1. AlGaIn2S6 (space group Cm): GGA-PBEsol ρ 4.161 g/cm3, mean distance to the closest neighbouring atom 2.386 angstrom, lattice parameter a 15.55 angstrom, b-axis length 3.739 angstrom, c lattice constant 7.293 angstrom, cell angle beta (conventional cell) 102.5 °
2. Cu3Au-type CdPt3: GGA-PBEsol ρ 18.36 g/cm3, mean distance to the closest neighbouring atom 2.815 angstrom, lattice parameter a 3.981 angstrom, mean distance d_avg of the 12 nearest atoms from the Cd site 2.815 angstrom; vs measured: a = 3.977 Å (α', ordered Cu3Au type)
3. WP (space group P-6m2): GGA-PBEsol ρ 12.49 g/cm3, mean distance to the closest neighbouring atom 2.448 angstrom, lattice parameter a 3.214 angstrom, c lattice constant 3.193 angstrom, mean distance d_avg of the 6 nearest atoms from the W site 2.448 angstrom; vs measured: WP (MnP-type, Pnma): density 12.3 g/cm³
4. Li2MgPb (space group P6_3/mmc): r²SCAN ρ 4.556 g/cm3, mean distance to the closest neighbouring atom 2.851 angstrom, lattice parameter a 4.869 angstrom, c lattice constant 8.714 angstrom, mean distance d_avg of the 11 nearest atoms from the Li site 3.118 angstrom
5. Ge2PbSi (space group R3m): GGA-PBEsol ρ 6.066 g/cm3, mean distance to the closest neighbouring atom 2.484 angstrom, lattice parameter a 4.168 angstrom, c lattice constant 20.77 angstrom, mean distance d_avg of the 4 nearest atoms from the Pb site 2.665 angstrom
6. cubic GaN: GGA-PBEsol (remark: doubtful) ρ 6.117 g/cm3; vs measured: density 6.095 g/cm³ (zincblende)
7. C4PtSnTa4 (space group P3m1): r²SCAN ρ 11.38 g/cm3, mean distance to the closest neighbouring atom 2.145 angstrom, lattice parameter a 3.590 angstrom, c lattice constant 14.20 angstrom, mean distance d_avg of the 4 nearest atoms from the Pt site 2.566 angstrom
8. BaS (space group Pm-3m): GGA-PBE ρ 4.905 g/cm3, mean distance to the closest neighbouring atom 3.340 angstrom, lattice parameter a 3.856 angstrom, shortest interatomic distance involving Ba 3.340 angstrom; vs measured: BaS (phase not stated): density 4.25 g/cm³ (cubic)
9. Ge6SSe2Te3 (space group C2/m): GGA-PBEsol ρ 6.040 g/cm3, mean distance to the closest neighbouring atom 2.787 angstrom, lattice parameter a 6.991 angstrom, b-axis length 12.10 angstrom, c lattice constant 6.956 angstrom, cell angle beta (conventional cell) 109.6 °
10. WNbO4 (space group Pmmm): GGA-PBE ρ 8.100 g/cm3, mean distance to the closest neighbouring atom 2.008 angstrom, lattice parameter a 2.802 angstrom, b-axis length 7.051 angstrom, c lattice constant 7.071 angstrom, mean distance d_avg of the 6 nearest atoms from the Nb site 2.060 angstrom
11. GeS (space group P63/mmc): r²SCAN ρ 4.307 g/cm3, mean distance to the closest neighbouring atom 2.729 angstrom, lattice parameter a 3.725 angstrom, c lattice constant 6.716 angstrom, shortest interatomic distance involving Ge 2.729 angstrom; vs measured: GeS (amorphous): density 3.31 g/cm³
12. BaO6PbSrZr (space group Pmmm): DFT-LDA ρ 7.089 g/cm3, mean distance to the closest neighbouring atom 2.236 angstrom, lattice parameter a 4.183 angstrom, b-axis length 5.871 angstrom, c lattice constant 5.907 angstrom, mean distance d_avg of the 6 nearest atoms from the Pb site 2.110 angstrom
13. tetragonal CoO6Sr2W: DFT-LDA ρ 7.274 g/cm3, mean distance to the closest neighbouring atom 2.055 angstrom, lattice parameter a 5.466 angstrom, c lattice constant 7.855 angstrom, mean distance d_avg of the 6 nearest atoms from the Co site 1.994 angstrom; vs measured: a = 5.582, c = 7.982 Å (powder XRD)
14. NbS4Te4W3 (space group Pm): r2SCAN+D3(BJ) ρ 7.884 g/cm3, mean distance to the closest neighbouring atom 2.555 angstrom, lattice parameter a 5.983 angstrom, b-axis length 3.353 angstrom, c lattice constant 13.47 angstrom, cell angle beta (conventional cell) 90.17 °
15. CaCl4Mg (space group P2/m): PBE+D3(BJ) ρ 2.304 g/cm3, mean distance to the closest neighbouring atom 2.550 angstrom, lattice parameter a 6.174 angstrom, b-axis length 3.838 angstrom, c lattice constant 6.710 angstrom, cell angle beta (conventional cell) 110.8 °
16. O3RuSr (space group Imma), at 5 GPa: GGA-PBEsol ρ 6.774 g/cm3, mean distance to the closest neighbouring atom 2.054 angstrom, shortest interatomic distance involving Ru 1.959 angstrom; vs measured: O3RuSr (orthorhombic, Pnma) at ambient pressure: density 6.484 g/cm³
17. CuGeO4Zn2 (space group R3m): GGA-PBE ρ 5.412 g/cm3, mean distance to the closest neighbouring atom 1.981 angstrom, lattice parameter a 3.398 angstrom, c lattice constant 30.47 angstrom, avg. 1NN shell distance (Zn site) 2.356 angstrom
18. CaMoO2S (space group P4/mmm): GGA-PBEsol ρ 4.470 g/cm3, mean distance to the closest neighbouring atom 2.208 angstrom, lattice parameter a 3.888 angstrom, c lattice constant 4.917 angstrom, mean distance d_avg of the 12 nearest atoms from the Ca site 3.006 angstrom
19. S3SeW2 (space group P-6m2), P-6m2 configuration, 15% heteroatomic pairs: r2SCAN+D3(BJ) ρ 8.088 g/cm3, mean distance to the closest neighbouring atom 2.437 angstrom, lattice parameter a 3.199 angstrom, c lattice constant 25.15 angstrom
20. OSr (space group P6_3/mmc): GGA-PBEsol ρ 5.167 g/cm3, mean distance to the closest neighbouring atom 2.556 angstrom, lattice parameter a 3.531 angstrom, c lattice constant 6.168 angstrom, mean distance d_avg of the 6 nearest atoms from the Sr site 2.556 angstrom; vs measured: OSr (Fm-3m): density 5.02 g/cm³
21. MgZnTe2 (space group P3m1): GGA-PBEsol ρ 4.678 g/cm3, mean distance to the closest neighbouring atom 2.683 angstrom, lattice parameter a 4.400 angstrom, c lattice constant 14.61 angstrom, mean distance d_avg of the 4 nearest atoms from the Te site 2.711 angstrom
22. Ge5Pb4Sn (space group I-4m2): GGA-PBE ρ 6.643 g/cm3, mean distance to the closest neighbouring atom 2.764 angstrom, lattice parameter a 4.524 angstrom, c lattice constant 32.02 angstrom, mean distance d_avg of the 4 nearest atoms from the Pb site 2.783 angstrom
23. Ge2Nb (space group I4/mmm): GGA-PBE ρ 7.960 g/cm3, mean distance to the closest neighbouring atom 2.784 angstrom, lattice parameter a 3.403 angstrom, c lattice constant 8.578 angstrom, mean distance d_avg of the 10 nearest atoms from the Ge site 2.815 angstrom; vs measured: Ge2Nb (CrSi2 type, P6222): density 8.2 g/cm³ (x-ray density)
24. Al2CuInO4 (space group P-6m2): GGA-PBE ρ 5.492 g/cm3, mean distance to the closest neighbouring atom 1.960 angstrom, lattice parameter a 2.911 angstrom, c lattice constant 12.21 angstrom, mean distance d_avg of the 6 nearest atoms from the Al site 1.939 angstrom
25. Ge2BiSbTe5 (space group P1), P1 order with 33% unlike pairs: GGA-PBEsol ρ 6.753 g/cm3, mean distance to the closest neighbouring atom 2.856 angstrom, lattice parameter a 7.330 angstrom, b-axis length 7.358 angstrom, c lattice constant 11.34 angstrom
26. Hf3S8Zr (space group P-4m2): GGA-PBEsol ρ 6.154 g/cm3, mean distance to the closest neighbouring atom 2.524 angstrom, lattice parameter a 4.346 angstrom, c lattice constant 12.62 angstrom, mean distance d_avg of the 2 nearest atoms from the S site 2.524 angstrom
27. Cs2InCuO2 (space group C2/m): GGA-PBEsol ρ 4.354 g/cm3, mean distance to the closest neighbouring atom 2.273 angstrom, lattice parameter a 11.61 angstrom, b-axis length 5.817 angstrom, c lattice constant 5.381 angstrom, cell angle beta (conventional cell) 92.00 °
28. GePt4Si (space group P-6m2): r²SCAN ρ 15.89 g/cm3, mean distance to the closest neighbouring atom 2.523 angstrom, lattice parameter a 4.107 angstrom, c lattice constant 6.305 angstrom, avg. 1NN shell distance (Pt site) 2.839 angstrom
29. CdMgSe2 (space group P3m1), P3m1 configuration, 38% heteroatomic pairs: GGA-PBE ρ 4.315 g/cm3, mean distance to the closest neighbouring atom 2.623 angstrom, lattice parameter a 4.318 angstrom, c lattice constant 28.09 angstrom
30. spinel CdAl2S4 (space group Fd-3m): GGA-PBE ρ 3.511 g/cm3, mean distance to the closest neighbouring atom 2.458 angstrom, lattice parameter a 10.37 angstrom, mean distance d_avg of the 4 nearest atoms from the S site 2.464 angstrom; vs measured: density 3.65 g/cm³ (spinel, high-pressure phase, made at 4.5 GPa and 400 C, X-ray density), a = 10.24 Å (spinel, metastable high-pressure phase)
31. YPt2Si2 (space group I4/mmm): GGA-PBEsol ρ 10.59 g/cm3, mean distance to the closest neighbouring atom 2.530 angstrom, lattice parameter a 4.122 angstrom, c lattice constant 9.880 angstrom, mean distance d_avg of the 16 nearest atoms from the Y site 3.176 angstrom
32. Al3NSb2 (space group Immm): rev-vdW-DF2 ρ 4.842 g/cm3, mean distance to the closest neighbouring atom 2.333 angstrom, lattice parameter a 3.014 angstrom, b-axis length 4.783 angstrom, c lattice constant 16.10 angstrom, mean distance d_avg of the 2 nearest atoms from the Al site 2.151 angstrom